First-principles data

InSbSe3 (space group R3m), +0.75% biaxial strain in the (0001) plane by r²SCAN+D3(BJ) (remark: without LO-TO splitting) -> highest zone-center phonon 207 cm-1
hexagonal-diamond Ge by PBEsol (remark: without LO-TO splitting) -> highest zone-center phonon 286 cm-1 [experiment: highest zone-centre phonon = 299 cm⁻¹ (4-layer polytype, powder, Raman)]
ScBiSe2Te, isolated sheet by PBEsol (remark: without LO-TO splitting) -> highest zone-center phonon 250 cm-1
rock-salt LiI by PBEsol (remark: without LO-TO splitting) -> highest zone-center phonon 159 cm-1 [experiment: LiI (Fm-3m): highest zone-centre phonon = 144 cm⁻¹ (film, far-infrared transmission)]
ordered Zr0.5Ti0.5S2 (space group #164), -2.4% biaxial strain parallel to (0001) by MACE-MPA-0+D3(BJ) (machine-learned potential) (remark: without LO-TO splitting) -> highest zone-center phonon 364 cm-1
Sr2TiSnO6 (space group #225) by rigid-ion Morse (force field) (remark: without LO-TO splitting) -> highest zone-center phonon 873 cm-1
tiemannite (HgSe), (111) biaxial strain, ε∥ = +2.4%, ε⊥ = 0 by MACE-MPA-0 (machine-learned potential) (remark: without LO-TO splitting) -> highest zone-center phonon 98 cm-1 [experiment: unstrained HgSe (F-43m): highest zone-centre phonon = 133 cm⁻¹ (90 K, Raman scattering)]
Zr3Si3N8 (space group #174) by PET-OMat-S (machine-learned potential) (remark: without LO-TO splitting) -> highest zone-center phonon 923 cm-1
Pb2ZnS2Se (space group #156) by LDA (remark: without LO-TO splitting) -> highest zone-center phonon 246 cm-1
WVSi2 (space group #25) by PET-OMAD-S (machine-learned potential) (remark: without LO-TO splitting) -> highest zone-center phonon 446 cm-1
Li2Fe3NbO8 (space group R-3m) by MACE-MPA-0 (machine-learned potential) (remark: not the ground state; without LO-TO splitting) -> highest zone-center phonon 624 cm-1
NaLiBi2O6 (space group #146) by MACE-MPA-0 (machine-learned potential) (remark: without LO-TO splitting) -> highest zone-center phonon 561 cm-1
B20 OsSi by PET-OMat-S (machine-learned potential) (remark: without LO-TO splitting) -> highest zone-center phonon 468 cm-1
Ba2CaTi3O9 (space group #38) by MACE-MPA-0+D3(BJ) (machine-learned potential) (remark: without LO-TO splitting) -> highest zone-center phonon 811 cm-1
ZB InP, +2.4% biaxial strain parallel to (001) by PBEsol (remark: without LO-TO splitting) -> highest zone-center phonon 289 cm-1 [experiment: unstrained InP (zinc blende, F-43m): highest zone-centre phonon = 305 cm⁻¹ (single crystal, 300 K, Raman scattering)]
ZrAsBr, isolated sheet, biaxial in-plane strain ε = +4% by PET-MAD-S 1.6 (machine-learned potential) (remark: without LO-TO splitting) -> highest zone-center phonon 233 cm-1
ordered Si0.5Sn0.5 (space group #51), (100) biaxial strain, ε∥ = -3.6%, ε⊥ = 0 by PET-MAD-S 1.6 (machine-learned potential) (remark: without LO-TO splitting) -> highest zone-center phonon 462 cm-1
ordered Ge0.375Si0.625 (space group #38), -1% biaxial strain parallel to (100) by Tersoff (force field) (remark: without LO-TO splitting) -> highest zone-center phonon 530 cm-1
Al3SbAs2 (space group #156), -3% biaxial strain parallel to (0001) by MACE-MPA-0 (machine-learned potential) (remark: without LO-TO splitting) -> highest zone-center phonon 365 cm-1
HfZr2TiO8 (space group I-42m), -3% biaxial strain in the (110) plane by PBEsol (remark: without LO-TO splitting) -> highest zone-center phonon 747 cm-1
NaAgCl2 (space group R-3m) by PET-OMat-S (machine-learned potential) (remark: without LO-TO splitting) -> highest zone-center phonon 181 cm-1
MoTe2, isolated sheet, biaxial in-plane strain ε = +1% by PBE (remark: without LO-TO splitting) -> highest zone-center phonon 282 cm-1
PtNiGe (space group #119) by SevenNet-l3i5 (machine-learned potential) (remark: without LO-TO splitting) -> highest zone-center phonon 212 cm-1
RhCd2 (space group #123), +1.6% biaxial strain parallel to (001) by WC (remark: without LO-TO splitting) -> highest zone-center phonon 219 cm-1